First-principles data

* ordered BeGe0.5Si0.5N2 (space group Pmn21): HSE06 computed Eg^dir 5.88 eV, bandgap calculated with spin–orbit coupling (SOC) 5.88 eV, ρ_calc 4.18 g cm⁻³, E_hull (compound itself excluded from the hull) 0 meV/atom
* HgTe6 (space group C2): HSE06 computed Eg^dir 1.09 eV
* AsMgPSn (space group R3m): r2SCAN shear modulus μ 40 GPa, E-modulus 101 GPa
* CdCo5In10 (space group P2/m): PBEsol, harmonic softest optical mode frequency at q = 0 in GGA-PBEsol (negative if unstable) 27 cm⁻¹, PBEsol maximum zone-center phonon frequency without the nonanalytic term 264 cm⁻¹, lowest cell-doubling zone-boundary phonon frequency from PBEsol (imaginary frequencies given as negative) 29 cm⁻¹, PBEsol minimum phonon frequency ω_min (negative if imaginary, otherwise set to 0) 0 cm⁻¹, maximum phonon frequency (PBEsol) 270 cm⁻¹, average phonon frequency (PBEsol) 132 cm⁻¹
* Al4B6Ga (space group R-3m), spin-orbit: if heavy: r2SCAN minimum over directions of the phonon-limited resistivity ρ at 300 K (r2SCAN, with SOC correction if any) 6.45 μΩ·cm, resistivity anisotropy ρ_max/ρ_min (r2SCAN, with any spin-orbit correction) 1.97, phonon contribution to the resistivity at 77 K from Ziman's formula with the r2SCAN functional and any spin-orbit coupling (SOC) correction 0.90 μΩ·cm, relative increase in electron-phonon resistivity with temperature at 300 K in r²SCAN (spin-orbit correction included, if any) 0.430 % per K, r2SCAN Drude scattering time τ of electrons at 300 K, including any SOC correction 8.3 fs, unscreened free-carrier plasma energy (r2SCAN meta-GGA, any SOC correction included) 8.74 eV
* Na3O12SrTa4 (space group Im-3): r2SCAN formation energy per atom -2.98 eV/atom
* LuRuSi3 (space group P2/m): r2SCAN magnetization M 0.00 μ_B/atom
* (01-12)-oriented Al2O4Pt5 surface (space group R-3m): r2SCAN work function φ 5.19 eV
* ISe4SnTl3Zr (space group P21): HSE06 computed Eg^dir 1.97 eV, bandgap calculated with spin–orbit coupling (SOC) 1.61 eV
* KGeB3 (space group R-3m), temperature: 300: HSE06 BTE-predicted c-direction phonon thermal conductivity κph at 300 K in HSE06 16.12 W/m·K
* Ba4IrO6 (space group R-3c): r2SCAN site magnetic moment (max.) 0.46 Bohr magnetons, magnetic polarization J 0.00 T, ferromagnetic stabilization energy relative to the lowest competing magnetic order -3 meV per magnetic atom
* RuRh3In4 (space group Im-3m), spin-orbit: if heavy: r2SCAN minimum over directions of the phonon-limited resistivity ρ at 300 K (r2SCAN, with SOC correction if any) 3.81 μΩ·cm, resistivity anisotropy ρ_max/ρ_min (r2SCAN, with any spin-orbit correction) 1.00, phonon contribution to the resistivity at 77 K from Ziman's formula with the r2SCAN functional and any spin-orbit coupling (SOC) correction 0.62 μΩ·cm, relative increase in electron-phonon resistivity with temperature at 300 K in r²SCAN (spin-orbit correction included, if any) 0.357 % per K, Drude scattering time τ at 300 K 70.8 fs, Drude plasma frequency calculated with r2SCAN 4.26 eV
* MgNY3 (space group Pm-3m): r2SCAN mean atomic volume 23.2 Å³/atom
* Ca3OsN3 (space group Cmcm): r2SCAN root-mean-square Fermi speed ⟨v_F²⟩^(1/2) 1.35 10⁵ m/s, a-axis plasma energy ħω_p 0.62 eV, intraband plasma frequency for b-axis polarisation 0.55 eV, ωp (E ∥ c) 1.15 eV
* GeSiAs (space group R-3m): r2SCAN+D4 shear modulus μ 31 GPa, E-modulus 74.9 GPa
* ordered Ga1.25Al1.75O4 (space group R3m): r2SCAN shear modulus μ 63.5 GPa, E-modulus 166 GPa
* ScSbO4 (space group Cmmm), wavelength: 589: HSE06 with independent particles, at 589 nm sub-direct-gap refractive index at 589 nm calculated with the HSE06 hybrid functional 1.94, optical birefringence at λ = 589 nm calculated from HSE06 bands (provided ħω is below the direct bandgap) 0.138
* OsRe3Tm2 (space group P63/mmc): r2SCAN r2SCAN electron-phonon resistivity at 300 K in the lowest-resistivity direction 51.87 μΩ·cm
* Sb2SrZn2 (space group Pnma), temperature: 300: r2SCAN+rVV10 lattice thermal conductivity along the most conductive direction at 300 K (BTE, r2SCAN) 1.66 W/m·K, isotope-pure κph at T = 300 K, averaged over directions (BTE, r2SCAN) 1.03 W/m·K, relative weight of four-phonon processes in the scattering of heat-conducting phonons at 300 K (r2SCAN Boltzmann transport) 12.6 %, r2SCAN BTE mean free path Λ50 at 50% thermal conductivity accumulation at 300 K 6.6 nm, a-axis lattice thermal conductivity at 300 K (r2SCAN, phonon BTE) 0.66 W/m·K, phonon thermal conductivity along b at 300 K from r²SCAN Boltzmann transport calculations 1.66 W/m·K [measured: Sb2SrZn2 (P-3m1): thermal conductivity 2.1 W/(m K)]
* Sc3Tc8Y (space group P3m1): r2SCAN mean atomic volume 17.2 Å³/atom
* AgB2CuS4 (space group I-4): r2SCAN+rVV10 bulk elastic modulus 113 GPa
* MoO(SO4) (space group P4/n): r2SCAN+U bulk elastic modulus 74 GPa
* ScIr3B4 (space group P63/m): r2SCAN magnetization M 0.00 μ_B/atom
* CaNd6Sc7Te14 (space group R-3): r2SCAN formation energy per atom -1.48 eV/atom
* MoNO (space group Pmmn): r2SCAN ρ_calc 5.75 g cm⁻³, E_hull (compound itself excluded from the hull) 362 meV/atom, cohesive energy 5.33 eV/atom, total density of states (TDOS) at EF 0.35 per eV per atom
* (111)-oriented HgSn6 surface (space group Cmcm): r2SCAN+rVV10 (remark: may be polar) γ_surf 0.63 J/m²
* As12HgSi6Zn5 (space group I-4): r2SCANh static relative permittivity 12.6
* (10-1)-oriented CuC2H6SeCl surface (space group P21/c): r2SCAN+rVV10 γ_surf 0.23 J/m²
* orthorhombic GeMgN2 (space group Pna21): r2SCAN computed energy band gap 3.35 eV [measured: GeMgN2 (Pna21): band gap 4.28 eV (film, optical transmittance)]
* MgMnO3 ilmenite, temperature: 300: Boltzmann equation in r2SCAN+U (remark: without scattering by spins) average κ_lat (r2SCAN+U, 300 K) 22.3 W/m·K, smallest principal value of the lattice thermal conductivity tensor at 300 K from the Boltzmann transport equation with r²SCAN+U 18.21 W/m·K, ratio of maximum to minimum directional lattice thermal conductivity at 300 K from the Boltzmann transport equation with r2SCAN+U 1.34
* Ag6LiMg (space group Fm-3m): r2SCAN mean atomic volume 17.0 Å³/atom
* GaSiTi (space group Cmcm): r2SCAN ρ_calc 5.38 g cm⁻³, E_hull (compound itself excluded from the hull) 27 meV/atom, total density of states (TDOS) at EF 0.50 per eV per atom